{"compound": "ordered In₀.₂₅Ga₀.₇₅As₀.₅Sb₀.₅", "space_group": "Pm", "system": "-3% biaxial strain in the (001) plane", "method": "revPBE", "calculated bandgap energy [eV]": 0.00}
{"compound": "InSb", "system": "+0.5% uniaxial strain along [111]", "method": "DFT (r2SCAN)", "calculated bandgap energy [eV]": 0.00, "experimental value": "unstrained InSb (ZnS type, F-43m): band gap = 0.17 eV (298 K)"}
{"compound": "In₆P₃As₂Sb", "space_group": "P-4m2", "system": "at 8 GPa", "method": "PW91", "calculated bandgap energy [eV]": 0.38}
{"compound": "Pb₂Ga₂Te₅", "space_group": "P-3m1", "system": "-3% biaxial strain in the (11-20) plane", "method": "rev-vdW-DF2", "calculated bandgap energy [eV]": 0.00}
{"compound": "W₃GeSi₅", "space_group": "Fmm2", "system": "at 4 GPa", "method": "DFT-PBEsol", "calculated bandgap energy [eV]": 0.00}
{"compound": "YBi₂O₄Cl", "space_group": "P4/mmm", "system": "+2.25% biaxial strain in the (110) plane", "method": "PBE0@PBE", "calculated bandgap energy [eV]": 3.08, "experimental value": "YBi2O4Cl (P4/mmm): optical gap = 2.5 eV (from a Tauc plot that assumes an indirect gap, at an unstated temperature, by diffuse reflectance, on a powder)"}
{"compound": "SbIn2P3", "space_group": "P-6m2", "system": "on the lattice of SbIn2As3", "method": "DFT (LDA)", "calculated bandgap energy [eV]": 0.00}
{"compound": "HfSnS₂Se₂", "space_group": "P3m1", "method": "HSE06@PBE", "calculated bandgap energy [eV]": 1.33}
{"compound": "ordered KTa₀.₅Nb₀.₅O₃", "space_group": "P4/mmm", "system": "+2% biaxial strain in the (001) plane", "method": "GW (G0W0@PBE)", "calculated bandgap energy [eV]": 2.53, "experimental value": "unstrained KTa0.5Nb0.5O3 (alloy): band gap = 3.6 eV"}
{"compound": "CoTe2", "space_group": "P63/mmc", "method": "DFT (LDA)", "calculated bandgap energy [eV]": 0.00, "experimental value": "CoTe2 (Pnnm): band gap = 0 eV (a metal, no gap)"}
{"compound": "TiC", "space_group": "P-6m2", "method": "TPSS", "calculated bandgap energy [eV]": 0.00}
{"compound": "HfSn₃O₈", "space_group": "Cmmm", "system": "-1.5% biaxial strain in the (001) plane, other dimensions held", "method": "HSE06@PBE", "calculated bandgap energy [eV]": 3.62}
{"compound": "B2 ZnPd", "space_group": "Pm-3m", "method": "DFT (r2SCAN)", "calculated bandgap energy [eV]": 0.00}
{"compound": "ordered Mn₂Ga₀.₅Al₀.₅B₂", "space_group": "C2/m", "method": "WC", "calculated bandgap energy [eV]": 0.00}
{"compound": "cubic CsGeI₃", "space_group": "Pm-3m", "method": "hybrid DFT (HSE06)", "calculated bandgap energy [eV]": 0.57, "experimental value": "CsGeI3 (R3m): band gap = 1.63 eV"}
{"compound": "ordered Hg₀.₅Zn₀.₅S", "space_group": "P3m1", "system": "at 1 GPa", "method": "DFT-PBEsol", "calculated bandgap energy [eV]": 0.41}
{"compound": "ordered Ge₀.₂₅Si₀.₇₅O₂", "space_group": "Cmmm", "system": "+2.25% shear strain between [010] and [001]", "method": "HSE06@PBE", "calculated bandgap energy [eV]": 5.92}
{"compound": "1T-HfSe₂", "space_group": "P-3m1", "method": "GW (G0W0@PBEsol)", "calculated bandgap energy [eV]": 0.91, "experimental value": "band gap = 1.13 eV (CdI2 type, indirect, optical absorption)"}
{"compound": "ordered Hf₀.₅Ti₀.₅Si₂", "space_group": "Amm2", "system": "+3% biaxial strain in the (001) plane, other dimensions held", "method": "WC", "calculated bandgap energy [eV]": 0.00}
{"compound": "AlB₅N₄P₂", "space_group": "Amm2", "system": "at 4.5 GPa", "method": "GFN1-xTB (tight binding)", "calculated bandgap energy [eV]": 0.15}
{"compound": "ordered PbZr₀.₅Ti₀.₅O₃", "space_group": "Fm-3m", "method": "GW (G0W0@PBEsol)", "remark": "doubtful: the step to a band edge, which was taken from another method's bands, may not hold here", "calculated bandgap energy [eV]": 2.68}
{"compound": "Mn₃Co₃GaPb", "space_group": "P4mm", "method": "DFT-PBEsol", "calculated bandgap energy [eV]": 0.00}
{"compound": "CaZrO₃", "space_group": "R-3", "method": "WC", "calculated bandgap energy [eV]": 4.74}
{"compound": "Sn2PtTe6", "space_group": "P-3m1", "method": "r²SCAN+rVV10", "calculated bandgap energy [eV]": 0.00}